Calculated properties

With rev-vdW-DF2, we obtain for Hf$_{2}$ZrTi$_{2}$N$_{5}$ (space group Cm) (remark: doubtful: it includes the strain energy of another functional's geometry) an energy of formation of -2.00 eV per atom.

Calculations on high quartz (silicon dioxide) ((10$\bar{1}$0) plane strained biaxially by +1.5%, remaining dimensions unchanged) with PBE+D3(BJ) (remark: doubtful) yield a hole mass (harmonic mean over directions) of 2.805 m_e.

With B3PW91, we obtain for potassium chloride a computed smallest direct gap of 6.932 eV. Measurements on KCl (Fm-3m) find a band gap of 8.5 eV.

Calculations on a two-dimensional structure of ordered GaSe$_{0.5}$S$_{0.5}$ (strained +2% along both in-plane axes) with PBE+SOC yield an ionization potential of 5.91 eV.

With DFT (LDA), we obtain for ordered Ga$_{0.5}$Al$_{0.5}$P (space group P$\bar{4}$m2) (under biaxial strain of +1% in the (001) plane) a mean electronic relative permittivity of 9.888 and a long-wavelength refractive index (mean over directions) of 3.145.

With DFT-PBEsol, we obtain for CSi$_{7}$ (space group Amm2) (uniaxially strained by -1% along [010]) a longest distance from C to its first shell of neighbours of 2.116 Å and a mean transverse strain of 0.267 %.

Calculations on ordered CuCl$_{0.5}$Br$_{0.5}$ (space group P3m1) with DFT-PBE yield a volume of 21.9 Å³ per atom.

Calculations on a two-dimensional structure of MoSeTe (-0.75% in-plane uniaxial strain perpendicular to the shortest lattice vector) with DFT-PBE yield a mean distance to the nearest neighbour of 2.608 Å, a height between the outermost atoms of 3.490 Å, a shortest distance from Mo to its first shell of neighbours of 2.553 Å, a longest distance from Mo to its first shell of neighbours of 2.724 Å and a transverse strain in the plane of 0.171 %.

Calculations on a two-dimensional structure of CdPb$_{5}$O$_{6}$ (+1% in-plane uniaxial strain perpendicular to the shortest lattice vector) with PW91 (remark: doubtful) yield an electron affinity of 2.33 eV.

With PET-MAD-S 1.6 (machine-learned potential), we obtain for Sc$_{2}$Nb$_{2}$Al$_{3}$ (space group P6/mmm) a lowest optical phonon at the zone centre (negative if imaginary) of 141.5 cm⁻¹.

With DFT (LDA), we obtain for Sc2BiFeO6 (space group R3) (+4.5% biaxial strain in the (11-20) plane, other dimensions held) a net moment of 0.50 μB per atom.

With DFT-PBEsol, we obtain for alpha′-CoFe (at 3 GPa) a volume of 10.9 Å³ per atom. When CoFe (Pm-3m) at ambient pressure is measured, the volume is 11.66 Å³/atom (diffraction).